First-principles data

According to RPA@r2SCAN, NaLiCdO2 (space group P3m1) has a heat of formation of -1.55 eV atom⁻¹. According to rev-vdW-DF2, α-WCl6 (pressure: 8 GPa) has a volume of 19.8 Å^3/atom. Experimentally, WCl6 (R-3) at ambient pressure has a volume of 25.50 Å³/atom (diffraction). At the r2SCAN+D3(BJ) level, Bi4SSe3Te2 (space group R3m) shows a hole conductivity effective mass (directional harmonic mean) of 0.480 m0. At the PBEsol level, Au8SF6 (space group R-3, rhombohedral) shows a Hill shear modulus of 13.52 GPa, a Hill-averaged Young's modulus of 38.59 GPa, an elastic modulus C11 of 102.7 GPa, an elastic modulus C12 of 79.61 GPa, an elastic modulus C13 of 82.71 GPa and an elastic modulus C33 of 105.9 GPa. According to PBEsol, BaSr2CaSe4 (space group Cmmm, orthorhombic) ((010)-plane biaxial strain: +1.5%, cell clamped out of plane) has a strain energy Es of 4.743 meV atom⁻¹ and an average in-plane stress (tensile positive) of 1.624 GPa. According to HSE06, half-Heusler TiNiGe has a calculated bandgap of 0.89 eV. At the SevenNet-0 (machine-learned potential) level, RbIrF6 (space group R-3m, rhombohedral) shows a lowest q = 0 optical phonon frequency ν_opt (minus sign if imaginary) of -39.28 cm⁻¹. According to PBEsol, TaPt6Al (space group P4/mmm) has a volume of 15.0 Å^3/atom. According to r2SCAN, BaTiN2 (space group P4/nmm, tetragonal) has a heat of formation of -1.53 eV atom⁻¹. At the r2SCAN level, ZnTe (space group P6_422, hexagonal) (biaxially strained by -2.4% in the (11-20) plane) shows a strain energy Es of 10.28 meV atom⁻¹ and an average in-plane stress (tensile positive) of -2.699 GPa. At the r2SCAN level, SrSi (space group Pnma, orthorhombic) shows a heat of formation of -0.54 eV atom⁻¹. Experiment gives SrSi (Cmcm) a formation enthalpy of -0.5358 eV/atom (powder, 298 K, Knudsen effusion mass spectrometry and weight loss). At the AM05 level, Ga2PAs (space group Pmc2_1, orthorhombic) shows a calculated bandgap of 0.96 eV. In experiments on Ga2PAs (alloy, F-43m), the band gap is 2.0 eV (300 K). According to PET-MAD-S 1.6 (machine-learned potential), RaSnF6 (space group R-3, rhombohedral) has a volume of 15.4 Å^3/atom. According to r2SCAN, Mg2AuSn (space group P4/mmm) has a Fermi velocity averaged over the Fermi surface of 11.28 10⁵ m/s, an intraband plasma frequency ωp (isotropic average) of 9.147 eV, a free-carrier plasma energy in the ab plane of 9.649 eV, a Drude plasma energy ħω_p along the c axis of 8.049 eV, an orientationally averaged ρλ figure of merit of 8.684 10⁻¹⁶ Ω m² and a ρλ figure of merit for basal-plane transport of 7.924 10⁻¹⁶ Ω m². At the PET-MAD-S 1.6 (machine-learned potential) level, Ir5Pt (space group Cmmm, orthorhombic) (biaxially strained by +2% in the (001) plane) shows a strain energy Es of 16.87 meV atom⁻¹ and an average in-plane stress (tensile positive) of 9.101 GPa. At the LDA level, MgYAu2Cd2 (space group P-3m1, trigonal) shows a lowest q = 0 optical phonon frequency ν_opt (minus sign if imaginary) of 50.00 cm⁻¹. According to PBEsol, In2AlN3 (space group P-3m1, trigonal) (biaxially strained by +0.8% in the (0001) plane) has a lowest q = 0 optical phonon frequency ν_opt (minus sign if imaginary) of 112.0 cm⁻¹, an orientation-averaged phonon thermal conductivity at 300 K of 6.566 W/(m K), a lattice thermal conductivity κ⊥ (normal to c) at 300 K of 6.235 W/(m K), a lattice contribution to the c-axis thermal conductivity at 300 K of 7.227 W/(m K) and a mean phonon thermal conductivity κph at 300 K, excluding phonon-isotope scattering of 6.569 W/(m K). At the r2SCAN level, Zr2TaSi2 (space group P4/mbm, tetragonal) shows a D(E) averaged from about 0.2 eV below to about 0.2 eV above EF of 0.382 states/eV per atom. At the HSE06 level, B1 BaO shows a calculated bandgap of 3.17 eV. Experiment gives it a band gap of 3.9 eV. At the PET-OMat-S+D3(BJ) (machine-learned potential) level, Sr2CrNbO6 (space group C2/m, monoclinic) (+3% axial strain in the [010] direction) (remark: not the ground state) shows a lowest q = 0 optical phonon frequency ν_opt (minus sign if imaginary) of -37.15 cm⁻¹. At the PET-MAD-S 1.6 (machine-learned potential) level, Ga2AsSb (space group Pmn2_1, orthorhombic) shows an orientation-averaged phonon thermal conductivity at 300 K of 21.51 W/(m K) and a mean phonon thermal conductivity κph at 300 K, excluding phonon-isotope scattering of 21.92 W/(m K). At the HISS level, LiCoNiGe (space group F-43m, cubic) shows a volume of 10.5 Å^3/atom. According to PET-OMAD-S (machine-learned potential), InAl2BN4 (space group P-42m) (+2.4% uniaxial strain along [001]) has an orientation-averaged phonon thermal conductivity at 300 K of 44.98 W/(m K), a lattice thermal conductivity κ⊥ (normal to c) at 300 K of 46.30 W/(m K), a lattice contribution to the c-axis thermal conductivity at 300 K of 42.35 W/(m K) and a mean phonon thermal conductivity κph at 300 K, excluding phonon-isotope scattering of 45.37 W/(m K). According to SCAN+rVV10, Hf2ZrSeTe5 (space group P3m1) has a D(E) averaged from about 0.2 eV below to about 0.2 eV above EF of 0.197 states/eV per atom.